We ran HSE06 on Ti4GeSi (1 0 1) (P4/mcc, No. 124) (3.9 Å thick film) and found that its calculated band gap Eg is 0.0 eV.
When bulk Cu2GeSe3 (monoclinic) is measured, the band gap is 0.78 eV. When Cu2GeSe3 (1 0 0) (Cmc2_1, No. 36) (5.8 Å thick film) is calculated with PBEsol, the calculated band gap Eg is 0.5 eV.
In the lab, bulk TaTe2 (C2/m) shows a band gap of 0 eV (metallic, no gap). When a two-dimensional (2D) nanosheet of TaTe2 (P-6m2, No. 187) (thickness of 4 layers) is calculated with HSE06+D3(BJ), the calculated band gap Eg is 0.0 eV.
When Ba8AuIn2 (0 0 1) (C2/m, No. 12) (15.1 Å thick film) is calculated with PBEsol, the calculated band gap Eg is 0.0 eV.
We ran HSE06 on CaRuCuSi2 (1 0 0) (I-4m2, No. 119) (6.0 Å thick film) and found that its calculated band gap Eg is 0.0 eV.
When bulk InSe (hexagonal) is measured, the band gap is 1.32 eV (30 K). When the (001) surface of rock-salt InSe (Fm-3m) (17.4 Å film) is calculated with HSE12s, the calculated band gap Eg is 0.0 eV.
When NiGaSn2O6 (R3, No. 146) is calculated with PBEsol+DMFT, the calculated band gap Eg is 0.0 eV.
When the (100) surface of Ir3CuZn4 (I4/mmm) (10.5 Å film) is calculated with r2SCAN+SOC, the calculated band gap Eg is 0.0 eV.
We ran GW (G₀W₀@r2SCAN) on In3TeF7 (Cm, No. 8) and found that its calculated band gap Eg is 4.6 eV.
When YCuSe2 (P2/m, No. 10) is calculated with HSE06, the calculated band gap Eg is 1.6 eV.
When TaCo2B4 (0 0 1) (Immm, No. 71) (12.4 Å thick film) is calculated with HSE06, the calculated band gap Eg is 0.0 eV.
When V3CrSe8 (R-3m, No. 166) is calculated with HSE03, the calculated band gap Eg is 0.0 eV.
We ran PBEsol on Mg2NiAg (1 1 0) (Fm-3m, No. 225) (8.9 Å thick film) and found that its calculated band gap Eg is 0.0 eV.
When CaAs2 (Pnma, No. 62) is calculated with HSE06, the calculated band gap Eg is 0.0 eV.
We ran HISS on La4Y4Bi3Sb (I4mm) and found that its calculated band gap Eg is 0.0 eV.
When Cu2Al (10-10) (P-3m1, No. 164) (7.1 Å thick film) is calculated with HSE06, the calculated band gap Eg is 0.0 eV.
When a two-dimensional (2D) nanosheet of PtTa2Se6 (C2/m, No. 12) (thickness of 2 layers) is calculated with HSE06+D3(BJ), the calculated band gap Eg is 0.0 eV.
Experimentally, SnSSe (alloy, P-3m1) has a band gap of 1.59 eV (nanostructure, diffuse reflectance). When SnSSe (P63mc) is calculated with rev-vdW-DF2, the calculated band gap Eg is 0.5 eV.
We ran HISS+SOC on PtPdCu2 (1 1 0) (Fm-3m, No. 225) (10.5 Å thick film) and found that its calculated band gap Eg is 0.0 eV.
We ran HSE12 on V3Mo3Al (1 0 0) (P-1, No. 2) (10.2 Å thick film) and found that its calculated band gap Eg is 0.0 eV.
In the lab, bulk SnS (orthorhombic layered, Pnma) shows a band gap of 1.15 eV (80 K, optical absorption). We ran HSE06 on SnS (0 0 1) (P4/nmm, No. 129) (11.5 Å thick film) and found that its calculated band gap Eg is 1.4 eV.
When Sr4Zn3F14 (P-62m) is calculated with GLLB-SC, the calculated band gap Eg is 8.6 eV.
When KHSe3 (1 0 0) (P-1, No. 2) (6.3 Å thick film) is calculated with BEEF-vdW, the calculated band gap Eg is 1.1 eV.
When Pb7Ga2 (P-31m) is calculated with HSE06, the calculated band gap Eg is 0.0 eV.
We ran HSE06 on Co2PdNi (I-4m2, No. 119) and found that its calculated band gap Eg is 0.0 eV.
When a (001) thin film of GeO2 (approx. thickness 10 Å, Te instead of the outermost O) is calculated with HSE06, the calculated band gap Eg is 2.4 eV.
We ran HSE06 on Y6AsBi3Sb2 (C2, No. 5) and found that its calculated band gap Eg is 0.0 eV.
When a sheet of BaRh2F12 (P-1) (2 layers) is calculated with HISS, the calculated band gap Eg is 3.1 eV.
When MnPd3Al4 (1 1 0) (P4/mmm, No. 123) (10.5 Å thick film) is calculated with HSE12, the calculated band gap Eg is 0.0 eV.
We ran HSE06 on Sc2InN (Cmcm) and found that its calculated band gap Eg is 0.0 eV.
When CdSnBiSb (I2_12_12_1, No. 24) is calculated with BEEF-vdW, the calculated band gap Eg is 0.0 eV.
We ran LDA on a (110) thin film of Sr2AuBi (with a thickness of about 8 Å) and found that its calculated band gap Eg is 0.0 eV.